Simulation summary

crystal  symmetry  case  functional  remark  result  measured
Ba2Pt3  -  (110) film, about 7 Å thick, with Ni for the outermost Pt  DFT (r2SCAN)  -  density of states within about 0.2 eV of the Fermi level 0.545 states/eV per atom  -
tetragonal B1 Cu1 S2  I-42d  Hg on the B site (Hg_B), on 1 of 10 sublattice sites  hybrid DFT (HSE06)  -  computed widest gap near the Fermi level 2.877 eV; computed gap between filled and empty levels 0.000 eV  undoped B1 Cu1 S2 (I-42d): band gap = 3.61 eV (powder, UV-Vis diffuse reflectance)
tetragonal Co4 Mn2 Pb1 Sn1  P4/mmm  -  DFT-PBEsol  -  volume 13.2 Å³/atom  -
monoclinic Ag1 Au1 Ba1 S2  C2/m  neutral Au vacancy (V_Au), 30-atom supercell, referenced to the pure elements  hybrid DFT (HSE06)  doubtful: it includes the strain energy of another functional's geometry  formation energy 1.30 eV  -
trigonal Hf6 N1 O1  P-31c  -  mBEEF  -  density of states within about 0.4 eV of the Fermi level 0.518 states/eV per atom  -
orthorhombic Pb3 S1 Se3 Sn1  Amm2  neutral antisite S on the Sn sublattice (S_Sn), 32-atom supercell, referenced to the pure elements  vdW-DF-C09  doubtful: it includes the strain energy of another functional's geometry  formation energy 2.43 eV  -
Hf5Mn4Ru  P4/mmm  (110) surface, 4.4 Å film  hybrid DFT (HSE06)  doubtful: it includes the strain energy of another functional's geometry  surface energy 1.69 J/m2  -
monoclinic Hf2 Ta1 Te6  C2/m  -  rev-vdW-DF2  -  density of states within about 0.2 eV of the Fermi level 0.459 states/eV per atom  -
NbMo2Pt  P42/mmc  neutral Mo-on-Pt antisite, 32-atom cell, from the pure elements  PET-OMAD-S (machine-learned potential)  -  formation energy 0.96 eV  -
rhombohedral As3 B1 Ga4 Sb2  R3m  neutral As vacancy (V_As) (site 1 of 3), 40 atoms per supercell  hybrid DFT (HSE06)  doubtful  net spin moment of the cell 0.500 μB; largest spin moment on one atom 0.122 μB  -
galena (lead sulfide)  -  Cu on the Pb site (Cu_Pb), with 12.5% copper  hybrid DFT (HSE06)  -  computed widest gap near the Fermi level 0.597 eV; computed gap between filled and empty levels 0.000 eV  undoped PbS (Fm-3m): band gap = 0.41 eV (powder, diffuse reflectance)
Fe2 Ni1 Pd3  -  (100) slab, approximately 12 Å in thickness, {112}-oriented with respect to the parent tetragonal axes  DFT (r2SCAN)  -  work function 4.27 eV  -